First-principles data

Sn5C2Si3 in R3m by PBEsol (remark: without LO-TO splitting) → highest Γ-point phonon frequency 653 cm-1
SrCoF₆ in R3̄m, +2.25% uniaxial strain along [1-100] by r2SCAN (remark: without LO-TO splitting) → highest Γ-point phonon frequency 582 cm-1
SrMgAgSn2 in I-4m2, -1.5% uniaxial strain along [001] by SevenNet-l3i5 (machine-learned potential) (remark: without LO-TO splitting) → highest Γ-point phonon frequency 206 cm-1
Nb₅Ga in P2/m by PBEsol (remark: doubtful: it relaxed to a cell whose proportions differ from the given one's by over 8%; without LO-TO splitting) → highest Γ-point phonon frequency 242 cm-1
InSiTe₃ in P3̄1m, +0.8% biaxial strain in the (0001) plane by rVV10 (remark: without LO-TO splitting) → highest Γ-point phonon frequency 454 cm-1
InCu in P6₃/mmc, at 10 GPa by r2SCAN (remark: without LO-TO splitting) → highest Γ-point phonon frequency 292 cm-1
MnP-type PtGe, +3% biaxial strain in the (001) plane, other dimensions held by r2SCAN (remark: without LO-TO splitting) → highest Γ-point phonon frequency 235 cm-1
CmPt2 in Fd-3m by r2SCAN (remark: without LO-TO splitting) → highest Γ-point phonon frequency 219 cm-1
PtAuAg₂ in R3m by MACE-MPA-0 (machine-learned potential) (remark: without LO-TO splitting) → highest Γ-point phonon frequency 151 cm-1
Zn4HgS5 in R3m by PET-MAD-S 1.6 (machine-learned potential) (remark: without LO-TO splitting) → highest Γ-point phonon frequency 335 cm-1
Zn₅Se₄Te in I4̄m2 by PBEsol (remark: without LO-TO splitting) → highest Γ-point phonon frequency 233 cm-1
VP₄ in C2/m by PBEsol (remark: without LO-TO splitting) → highest Γ-point phonon frequency 498 cm-1
Hg₅Se₄Te in R3m, -2.4% uniaxial strain along [0001] by Stillinger-Weber (force field) (remark: without LO-TO splitting) → highest Γ-point phonon frequency 215 cm-1
Mg₃ZnCd in Imm2, at 1.5 GPa by PBEsol (remark: without LO-TO splitting) → highest Γ-point phonon frequency 290 cm-1
NbSiSb in P4/nmm by optB88-vdW (remark: without LO-TO splitting) → highest Γ-point phonon frequency 361 cm-1
Ba₃CaFe₂S₉ in P3m1 by PBEsol (remark: not the ground state; without LO-TO splitting) → highest Γ-point phonon frequency 398 cm-1
LaFeCo₂ in R3̄m by PBEsol (remark: without LO-TO splitting) → highest Γ-point phonon frequency 270 cm-1
Cs2K2Mg4SbAs3 in I4mm, +1.5% biaxial strain in the (001) plane by HSE06 (remark: without LO-TO splitting) → highest Γ-point phonon frequency 302 cm-1
Ga4PAs2Sb in Pmm2 by LDA (remark: without LO-TO splitting) → highest Γ-point phonon frequency 357 cm-1
ZnPS3 in C2/m by PET-MAD-S 1.6+D3(BJ) (machine-learned potential) (remark: without LO-TO splitting) → highest Γ-point phonon frequency 545 cm-1 [experimental value: highest zone-centre phonon = 578 cm⁻¹ (at room temperature, by Raman spectroscopy, on a single crystal)]
Ni₂Ir in P6̄m2 by PBEsol (remark: without LO-TO splitting) → highest Γ-point phonon frequency 285 cm-1
MnFe₂Ni in I4/mmm by r2SCAN (remark: doubtful: it relaxed to a cell whose proportions differ from the given one's by over 8%; without LO-TO splitting) → highest Γ-point phonon frequency 303 cm-1
NaBO₂ in Cmc2₁ by HSE06 (remark: without LO-TO splitting) → highest Γ-point phonon frequency 1484 cm-1
Ca₂LaS₃ in P3̄m1 by r2SCAN (remark: without LO-TO splitting) → highest Γ-point phonon frequency 303 cm-1
YCu3Sb2 in P-3m1 by PET-OMAD-S (machine-learned potential) (remark: without LO-TO splitting) → highest Γ-point phonon frequency 187 cm-1
K₂TeS₂ in Cmc2₁ by PBEsol (remark: without LO-TO splitting) → highest Γ-point phonon frequency 311 cm-1
beta-Bi₂Ti₄O₁₁, -1% biaxial strain in the (001) plane by PET-OMat-S (machine-learned potential) (remark: without LO-TO splitting) → highest Γ-point phonon frequency 858 cm-1
wurtzite InAs, -1.6% uniaxial strain along [0001] by GFN1-xTB (tight binding) (remark: without LO-TO splitting) → highest Γ-point phonon frequency 236 cm-1 [experimental value: InAs (P63mc): highest zone-centre phonon = 217.2 cm⁻¹ (nanostructure, 78 K, Raman scattering)]
RbAuS in Cmcm, on the lattice of KAuS by r2SCAN (remark: without LO-TO splitting) → highest Γ-point phonon frequency 337 cm-1
Ag2ZnSn in Cmmm by r2SCAN (remark: without LO-TO splitting) → highest Γ-point phonon frequency 157 cm-1
GaAl₅SbAs₅ in P3m1, -1.5% biaxial strain in the (0001) plane by GFN1-xTB (tight binding) (remark: without LO-TO splitting) → highest Γ-point phonon frequency 414 cm-1
NiCuAl in Cmcm, +2.4% biaxial strain in the (010) plane, other dimensions held by r2SCAN (remark: without LO-TO splitting) → highest Γ-point phonon frequency 328 cm-1